Computed values

Mg3Hf2TiZr3Pd3 in Cmm2, no. 35
functional: SOGGA
V/N: 18.9 Å3/atom

Mg2CdHg2Te5 in R3m
functional: DFT (LDA)
V/N: 33.1 Å3/atom

B11 TiAg in P4/nmm, no. 129, +1.6% uniaxial deformation along [110]
functional: MACE-MPA-0 (machine-learned potential)
V/N: 17.6 Å3/atom
observed: unstrained TiAg (P4/mmm): volume 17.17 Å³/atom (diffraction)

MoAl3 in P63/mmc, no. 194
functional: EAM (force field)
V/N: 17.2 Å3/atom
observed: MoAl3 (Cm): volume 15.11 Å³/atom (diffraction)

Be2Mg2STe3 in Pmm2, no. 25
functional: DFT-r2SCAN
V/N: 25.2 Å3/atom

Cs3RbBr8 in Cm, no. 8
functional: r2SCAN+SOC
V/N: 45.6 Å3/atom

InGaAl2P4 in P-42m, +1.6% uniaxial strain along [001]
functional: DFT-r2SCAN
V/N: 21.7 Å3/atom

TaNbCuNi in P4mm, no. 99
functional: OFR2
V/N: 14.5 Å3/atom

KScTe2 in R3m, no. 160
functional: DFT-r2SCAN
V/N: 32.8 Å3/atom

zircon-type LuVO4 in I41/amd
functional: r2SCAN+rVV10
V/N: 12.6 Å3/atom
observed: volume 12.80 Å³/atom (298 K, diffraction)

AsSBr in P-1, no. 2
functional: optB88-vdW
V/N: 25.6 Å3/atom

CsKPbF6 in P3m1, no. 156, (0001) in-plane biaxial strain of -1%
functional: DFT-PBEsol
V/N: 18.1 Å3/atom

SrCu2SiSSe3 in P1, no. 1
functional: DFT-PBEsol
V/N: 21.8 Å3/atom

SrBeAsH in P3m1, no. 156
functional: DFT-r2SCAN
V/N: 16.3 Å3/atom

RuRh2Ga3 in P4/mmm, no. 123
functional: DFT-HSE06
V/N: 13.4 Å3/atom

Cs3AuI2 in I4/mmm
functional: DFT-HSE06
V/N: 57.5 Å3/atom

Al2B3N5 in I-4m2, at 4 GPa
functional: DFT (LDA)
V/N: 7.3 Å3/atom

TiCu4Al3 in P4/mmm, no. 123
functional: r2SCAN+SOC
V/N: 13.2 Å3/atom

ZrTiGe2 in P2/m, no. 10
functional: DFT-HSE06
V/N: 17.5 Å3/atom

Pt2CdCu in P4/mmm
functional: MACE-MPA-0 (machine-learned potential)
V/N: 15.7 Å3/atom

In5P4As in I-4m2
functional: PET-OMAD-S (machine-learned potential)
V/N: 26.0 Å3/atom

WCoCu in Imm2, no. 44
functional: vdW-DF3-opt2
V/N: 12.4 Å3/atom

La4NiPt3Si4 in C2, no. 5
functional: MACE-MPA-0 (machine-learned potential)
V/N: 22.1 Å3/atom

SnSi5 in Imm2, no. 44, -1.5% uniaxial deformation along [001]
functional: DFT (LDA)
V/N: 21.7 Å3/atom

TiPTe in Immm, no. 71
functional: PET-OMat-S (machine-learned potential)
V/N: 19.1 Å3/atom

open-framework Si (Si24) in Cmcm, +0.8% uniaxial strain along [010]
functional: spline MEAM (force field)
V/N: 21.0 Å3/atom
observed: unstrained Si (Fd-3m): volume 20.02 Å³/atom (298 K, diffraction)

Sr2Ca2Mg2SbAsP2 in Cm
functional: MACE-MPA-0 (machine-learned potential)
V/N: 26.7 Å3/atom

HfTiGeSi3 in C2, no. 5
functional: DFT (LDA)
V/N: 14.9 Å3/atom

CdPSe3 in R-3
functional: MACE-MPA-0+D3(BJ) (machine-learned potential)
V/N: 24.5 Å3/atom

In2Sc3N5 in C2/m, no. 12
functional: LC-ωPBE
V/N: 11.6 Å3/atom

GaB2NSb2 in P3m1, no. 156
functional: DFT-r2SCAN
V/N: 16.2 Å3/atom

BaSrHgP2 in Cmc21, no. 36
functional: DFT-PBEsol
V/N: 27.4 Å3/atom